At the DFT (PBEsol) level, KIn2ClBr2 (110) (space group I4/mmm) (film 9.6 angstroms in thickness) shows an electron affinity χ of 2.68 eV.
At the r2SCAN meta-GGA level, RbSmSe2 (space group R-3m) shows a magnetic moment per atom of 1.25 μ_B/atom.
According to r2SCAN+SOC, a neutral Si-on-In antisite in Nb4InSiC2 (space group P-6m2) (32-atom cell, from the pure elements) (remark: doubtful: it includes the strain energy of another functional's geometry) has an energy of formation of 0.39 eV.
According to DFT (PBEsol), Pd2Se3 (010) (space group Pbcn) (film 13.0 angstroms in thickness) has a vacuum work function of 5.38 eV.
At the r2SCAN meta-GGA level, Sn replacing Si (Sn_Si) in Y4SiPTe2 (space group P2/m) (substituted fraction x = 1/4) shows a ΔE_sub of 0.44 eV.
At the DFT-LDA level, L10 TiRh shows a calculated band gap E_g of 0.00 eV. In the lab, TiRh (phase not stated) shows a band gap of 0 eV (a metal, no gap).
According to DFT (PBEsol), MnVSb2O8 (space group Cmmm) has a bulk modulus B of 191 GPa.
According to r2SCAN+SOC, YCuIn5 (space group P4/mmm) has a density of states within about 0.4 eV of the Fermi energy of 0.393 states/eV per atom.
According to r2SCAN meta-GGA, CrIr2Rh (space group I-4m2) has a cell volume per atom of 13.7 Å³ per atom.
At the optB86b-vdW level, Sc replacing Ti (Sc_Ti) in NiAs-type titanium monoselenide (space group P63/mmc) (substituted fraction x = 1/18) shows a density of states within about 0.4 eV of the Fermi energy of 0.736 states/eV per atom.
At the r2SCAN meta-GGA level, a neutral Mg-on-Au antisite defect (Mg_Au) in Mg2AuGaSe4 (space group I-42m) (32-atom cell, μ_i = μ_i(pure element)) shows an energy of formation of -1.42 eV.
According to HSE06 hybrid DFT, KCuFCl2 (100) (space group I4/mcm) (film 7.0 angstroms in thickness) (remark: doubtful: it includes the strain energy of another functional's geometry) has a specific surface energy of 0.13 J m⁻².
At the DFT (PBEsol) level, a neutral H interstitial (H_i) in RhNi4CuAl6 (space group Amm2) (24-atom cell, μ_i = μ_i(pure element)) shows an energy of formation of 0.62 eV.
According to DSH, a neutral vacancy on the As sublattice (V_As) (site 3 of 4) in ordered InP0.5As0.5 (space group P3m1) (cell size N_atoms = 48) (remark: doubtful) has a calculated maximum gap around the Fermi energy of 0.334 eV and a total magnetization of the cell of 1 μB.
According to DFT (PBEsol), the (110) surface of AgCu4 (space group P4/mmm) (7.6 Å film) has a calculated band gap E_g of 0.00 eV.
At the HSE06 hybrid DFT level, Li10N3Br (space group P-6m2) shows a unit-cell parameter a of 7.332 Å and a unit cell dimension c of 3.834 Å. Experiment gives it a = 7.416, c = 3.865 Å (powder X-ray diffraction).
At the r2SCAN meta-GGA level, a neutral vacancy on the P sublattice (V_P) (site 5 of 6) in GaAl4B3P8 (space group Cm) (32-atom cell, μ_i = μ_i(pure element)) shows an energy of formation of 2.47 eV.
According to r2SCAN meta-GGA, Fe substituting for Pt in PtTe2 (space group P-3m1) (1 in 9) has a density of states within about 0.4 eV of the Fermi energy of 0.340 states/eV per atom.
According to r2SCAN meta-GGA, Cr replacing Ti (Cr_Ti) in rhombohedral BTO (11.1% Cr doping) has a unit-cell parameter a of 5.666 Å, a unit cell dimension c of 6.970 Å, a ⟨d_NN⟩ (dopant site, 6-fold coordination) of 1.981 Å and a ΔV_atom/V_atom of -0.827 %.
At the WC level, Pd2Ni (001) (space group I4/mmm) (film 5.4 angstroms in thickness) shows a magnetic moment per atom of 0.51 μ_B/atom.
According to r2SCAN+SOC, Br replacing S (Br_S) in TaNb4Se2S2 (space group C2/m) (substituted fraction x = 1/6) (remark: doubtful: it includes the strain energy of another functional's geometry) has a ΔE_sub of 2.19 eV.
According to MS-PBEl, Au9CuIn2 (space group P4/mmm) has a density of states within about 0.4 eV of the Fermi energy of 0.324 states/eV per atom.
At the DFT (PBEsol) level, a neutral O interstitial (O_i) in ordered BeSe0.5Te0.5 (space group P-4m2) (32-atom cell, μ_i = μ_i(pure element)) shows an energy of formation of -1.07 eV.
At the r2SCAN meta-GGA level, a neutral F self-interstitial (F_i) in InCdGaF6 (space group P312) (cell size N_atoms = 27) shows a total magnetization of the cell of 1 μB.